{"compound": "TiVP₂S₆", "system": "free-standing 2D crystal, +0.8% biaxial strain in its plane", "method": "DFT (LDA)", "work function [eV]": 4.50}
{"compound": "zinc-blende CuBr", "method": "DFT-PBEsol", "electron effective mass [m_e]": 0.12, "experimental value": "electron mass = 0.2 m_e (zincblende)"}
{"compound": "rhombohedral Cs₂TiBr₃I₃", "space_group": "R3m", "method": "DFT-PBEsol", "volume [Å³/atom]": 37.4}
{"compound": "BaEuPbP2", "space_group": "Cmc21", "method": "PBE+U", "largest spin moment on one atom [μB]": 6.730}
{"compound": "trigonal Ti₃Ta₂Nb₃C₄", "space_group": "P3m1", "method": "PET-OMAD-S (machine-learned potential)", "volume [Å³/atom]": 13.4}
{"compound": "Sc2AlGa3N6", "space_group": "Cm", "system": "at 6 GPa", "method": "HSEsol", "calculated smallest direct gap [eV]": 3.066}
{"compound": "trigonal SnSi₅C₆", "space_group": "P3m1", "method": "DFT-r2SCAN", "static dielectric constant": 10.5}
{"compound": "NiCl₂", "system": "free-standing 2D crystal, +2.4% biaxial strain in its plane", "method": "PBE+U", "electron affinity [eV]": 4.67}
{"compound": "tetragonal Sr₂HfMnO₆", "space_group": "P4/mmm", "method": "SevenNet-l3i5 (machine-learned potential)", "remark": "not the ground state", "volume [Å³/atom]": 13.1}
{"compound": "NbP2", "space_group": "I4/mmm", "method": "DFT-PBEsol", "volume [Å³/atom]": 14.0}
{"compound": "orthorhombic CsO", "space_group": "Immm", "system": "+3% uniaxial strain along [001]", "method": "DFT-PBE", "volume [Å³/atom]": 29.1, "experimental value": "unstrained CsO (Immm): volume = 26.11 Å³/atom (diffraction)"}
{"compound": "monoclinic ordered InSe₀.₂₅S₀.₇₅", "space_group": "Pm", "method": "DFT-PBEsol", "remark": "without LO-TO splitting", "highest zone-center phonon [cm-1]": 308}